* cubic LuH2, biaxial ε_∥ = +1%, (111) plane: PBE (remark: without LO-TO splitting) maximum zone-center phonon frequency (no LO-TO splitting) 1169 1/cm; vs expt.: unstrained LuH2 (Fm-3m): highest zone-centre phonon = 1200 cm⁻¹ (powder, Raman spectroscopy)
* Ge3Hf3N8 (P-6): PET-OMAD-S (machine-learned potential) (remark: without LO-TO splitting) maximum zone-center phonon frequency (no LO-TO splitting) 863 1/cm
* Cd3Hg3S4Se2 (P3m1): PET-OMAD-S (machine-learned potential) (remark: without LO-TO splitting) maximum zone-center phonon frequency (no LO-TO splitting) 283 1/cm
* rutile IrO2, biaxial ε_∥ = +1%, (110) plane: PBE (remark: without LO-TO splitting) maximum zone-center phonon frequency (no LO-TO splitting) 710 1/cm; vs expt.: unstrained IrO2 (rutile, P42/mnm): highest zone-centre phonon = 752 cm⁻¹ (A1g, highest of Raman-active modes only, Raman scattering)
* Zr2As2S (P6_3/mmc): PET-MAD-S 1.6 (machine-learned potential) (remark: without LO-TO splitting) maximum zone-center phonon frequency (no LO-TO splitting) 272 1/cm
* Ga2ScB3P6 (P3m1): PET-OMAD-S (machine-learned potential) (remark: without LO-TO splitting) maximum zone-center phonon frequency (no LO-TO splitting) 719 1/cm
* InGaPSb (P3m1), biaxial ε_∥ = +1.2%, (0001) plane: LDA (remark: without LO-TO splitting) maximum zone-center phonon frequency (no LO-TO splitting) 333 1/cm
* A15 Ti3Ir: r2SCAN (remark: without LO-TO splitting) maximum zone-center phonon frequency (no LO-TO splitting) 323 1/cm
* L10 NiFe (P4/mmm): EAM (force field) (remark: without LO-TO splitting) maximum zone-center phonon frequency (no LO-TO splitting) 297 1/cm
* Bi5PSe3Te3 (P3m1): GFN1-xTB (tight binding) (remark: without LO-TO splitting) maximum zone-center phonon frequency (no LO-TO splitting) 294 1/cm
* C (Fd-3m), under biaxial strain of +3% in the (001) plane, other dimensions fixed: PBEsol (remark: without LO-TO splitting) maximum zone-center phonon frequency (no LO-TO splitting) 1244 1/cm; vs expt.: unstrained C (diamond, Fd-3m): highest zone-centre phonon = 1332 cm⁻¹ (single crystal, Raman)
* ZnSiN2 (P-6m2): PBE (remark: without LO-TO splitting) maximum zone-center phonon frequency (no LO-TO splitting) 703 1/cm
* Ga5N4As (R3m): GFN1-xTB (tight binding) (remark: without LO-TO splitting) maximum zone-center phonon frequency (no LO-TO splitting) 471 1/cm
* Cd2GaIn3O8 (R-3m): MACE-MPA-0 (machine-learned potential) (remark: without LO-TO splitting) maximum zone-center phonon frequency (no LO-TO splitting) 590 1/cm
* Nb2SeTe3 (P3m1): rev-vdW-DF2 (remark: without LO-TO splitting) maximum zone-center phonon frequency (no LO-TO splitting) 258 1/cm
* BaSrTi2O6 (R3m): rigid-ion Morse (force field) (remark: doubtful; without LO-TO splitting) maximum zone-center phonon frequency (no LO-TO splitting) 812 1/cm